Calculated properties

LAK gives Cs2HgSn3S8 (P212121) a unit cell dimension a of 7.844 angstrom, a lattice constant b of 12.614 angstrom and a lattice parameter c of 18.339 angstrom. In the lab, it shows a = 7.667, b = 12.341, c = 17.901 Å (293 K, diffraction, on the paper's own axes). vdW-DF2 gives Ag2MoI4O14 (C2/c) a unit cell dimension a of 12.922 angstrom, a lattice constant b of 5.957 angstrom, a lattice parameter c of 18.078 angstrom and a unit-cell angle β of 98.29 degrees. vdW-DF2 predicts that α-Cr2O3 has a unit cell dimension a of 5.051 angstrom and a lattice parameter c of 13.976 angstrom. When it is measured, a = 4.954, c = 13.584 Å (hexagonal). BLYP gives NaLiHSiB3O8 (P21/c) a unit cell dimension a of 6.902 angstrom, a lattice constant b of 14.054 angstrom, a lattice parameter c of 7.877 angstrom and a unit-cell angle β of 124.53 degrees.